{"compound": "BiSb3S6", "space_group": "P21/m", "method": "MACE-MPA-0 (machine-learned potential)", "atomic volume [Å³ per atom]": 26.4}
{"compound": "Cs2SnBrI3", "space_group": "Immm", "method": "PET-OMat-S (machine-learned potential)", "atomic volume [Å³ per atom]": 51.8}
{"compound": "In3Ga2As2Sb3", "space_group": "I-4m2", "method": "DFT (r2SCAN)", "atomic volume [Å³ per atom]": 29.9}
{"compound": "Ca2GeS4", "space_group": "Fddd", "method": "MACE-MPA-0 (machine-learned potential)", "atomic volume [Å³ per atom]": 25.4}
{"compound": "NaBa2Sr2Ta3O12", "space_group": "Fmmm", "method": "MACE-MPA-0 (machine-learned potential)", "atomic volume [Å³ per atom]": 14.3}
{"compound": "Cu2InS3", "space_group": "Cm", "method": "PET-OMat-S (machine-learned potential)", "atomic volume [Å³ per atom]": 20.3}
{"compound": "BaSr2CrF8", "space_group": "P-1", "method": "r2SCAN+rVV10", "atomic volume [Å³ per atom]": 16.2}
{"compound": "Sc2Ag2Al", "space_group": "Cmmm", "method": "PET-OMat-S (machine-learned potential)", "atomic volume [Å³ per atom]": 19.6}
{"compound": "LaPd5", "space_group": "Cmmm", "method": "MACE-MPA-0 (machine-learned potential)", "atomic volume [Å³ per atom]": 19.1, "expt.": "LaPd5 (P6/mmm): volume 17.97 Å³/atom (diffraction)"}
{"compound": "Ca2BeN2", "space_group": "I4/mmm", "method": "DFT (PBEsol)", "atomic volume [Å³ per atom]": 14.2}
{"compound": "NpNi2Ge2", "space_group": "I4/mmm", "method": "rVV10", "remark": "not the ground state", "atomic volume [Å³ per atom]": 16.7}
{"compound": "Y3Co2Ni", "space_group": "P4/mmm", "method": "DFT (PBEsol)", "atomic volume [Å³ per atom]": 18.1}